Computed values

Task: estimate the PET-OMat-S (machine-learned potential) result for Ga4SeS3 (Pm).
Answer: volume 24.6 Å³/atom

Task: estimate the SevenNet-0 (machine-learned potential) result for Cr2MoN3 (P-3m1).
Answer: lowest optical phonon at the zone centre (negative if imaginary) -38.24 cm⁻¹

Q: What does r²SCAN+D3(BJ) give for PtZrSe$_4$ (No. 10)?
A: The density is 7.128 g/cm³, the mean distance to the nearest neighbour is 2.574 Å, the lattice constant a is 6.062 Å, the lattice constant b is 3.758 Å, the lattice constant c is 6.161 Å and the β of the conventional cell is 92.17 °.

Task: estimate the HSE06@PBE result for a 2D sheet of Mo$_2$SeS$_3$ (isotropic in-plane strain of -0.8%).
Answer: ionization energy 5.82 eV

Q: What does GGA-PBEsol give for MnFeNi (I4mm) (+0.75% uniaxial strain along [001]) (remark: not the ground state)?
A: The net magnetic moment is 1.26 μB/atom.

Task: estimate the PET-OMat-S (machine-learned potential) result for AlTlPAs (No. 25) (remark: without LO-TO splitting).
Answer: highest zone-center phonon frequency 385 cm-1

When Ni3Fe (Pm-3m) is measured, the saturation moment per atom is 1.183 μB (magnetic induction).
Task: estimate the GGA-PBE result for Ni3Fe (I4/mmm).
Answer: net magnetic moment 1.15 μB/atom

Experiment gives unstrained GeS (Pnma) a smallest direct gap of 1.6 eV (single crystal, room-temperature absorption).
Q: What does GGA-PBEsol give for GeS (No. 160) (+1.5% biaxial (0001) strain at constant perpendicular cell length)?
A: The calculated smallest direct gap is 0.269 eV.

Q: What does revPBE give for VFeRu$_2$ (No. 225) (remark: doubtful: it includes the strain energy of another functional's geometry)?
A: The formation energy is -0.10 eV/atom.

Measurements on Bi (R-3m) find a volume of 35.39 Å³/atom (diffraction).
Task: estimate the GGA-PBEsol result for Bi-IV (Cmce).
Answer: volume 30.9 Å³/atom

Task: estimate the GGA-PBEsol result for SnHfPb$_2$O$_6$ (No. 107) (at p = 6 GPa).
Answer: calculated band gap 2.35 eV

Q: What does SCAN give for GeSnO$_2$ (No. 74) (remark: doubtful)?
A: The hole mass (harmonic mean over directions) is 1.413 m_e.

Task: estimate the r2SCAN meta-GGA result for SnPb$_3$Se$_4$ (No. 65).
Answer: calculated smallest direct gap 0.151 eV

As measured, Ga2O3 (R-3c) has a smallest direct gap of 5.32 eV (corundum).
Q: What does GLLB-SC give for alpha-Ga$_2$O$_3$ (No. 167)?
A: The calculated smallest direct gap is 4.562 eV.

Task: estimate the PBE0@PBE result for Sn$_4$Se$_5$S$_3$ (No. 156).
Answer: calculated smallest direct gap 2.113 eV

Task: estimate the r2SCAN meta-GGA result for GeZr$_3$O$_8$ (No. 21) (remark: doubtful).
Answer: hole mass (harmonic mean over directions) 4.165 m_e

Q: What does PET-OMat-S (machine-learned potential) give for InGaZnO4 (R3m) (-1% uniaxial strain along [11-20])?
A: The volume is 12.1 Å³/atom.

Q: What does PET-OMat-S (machine-learned potential) give for PdPt3 (Pm-3m)?
A: The shear modulus (Hill average) is 41.69 GPa, the Young's modulus (Hill average) is 117.8 GPa, the elastic constant C11 is 251.8 GPa, the elastic constant C12 is 211.1 GPa, the elastic constant C44 is 67.03 GPa and the Poisson's ratio (Hill average) is 0.413.

Task: estimate the PBE+D3(BJ) result for BiSb3Se2Te4 (Pm).
Answer: lattice constant a 7.319 Å, lattice constant b 4.221 Å, lattice constant c 10.06 Å, density 6.847 g/cm³, mean distance to the nearest neighbour 2.948 Å and β of the conventional cell 104.0 °

Q: What does PBE+D4 give for Cd$_2$SSe (No. 156) ((0001) biaxial strain, ε = +1.5%)?
A: The volume is 27.4 Å³/atom.

In experiments on Si0.75Ge0.25 (diamond-type random alloy, Fd-3m), the highest zone-centre phonon is 502 cm⁻¹ (film, 300 K, Raman scattering).
Q: What does GGA-PBEsol give for GeSi$_3$ (No. 160) (+2% biaxial (0001) strain at constant perpendicular cell length) (remark: without LO-TO splitting)?
A: The highest zone-center phonon frequency is 468 cm-1.

Q: What does HSE03 give for a sheet of CdSnCl4?
A: The ionization energy is 7.30 eV.

Q: What does GGA-PBEsol give for In4P3As (R3m) (-1% biaxial strain in the (0001) plane)?
A: The volume is 25.7 Å³/atom.

Q: What does r²SCAN+D3(BJ) give for Zn$_5$Hg$_2$S$_6$Te (No. 160) ((0001) biaxial strain, ε = -2%)?
A: The energy relative to the unstrained cell is 6.813 meV/atom and the mean in-plane stress, positive in tension is -2.401 GPa.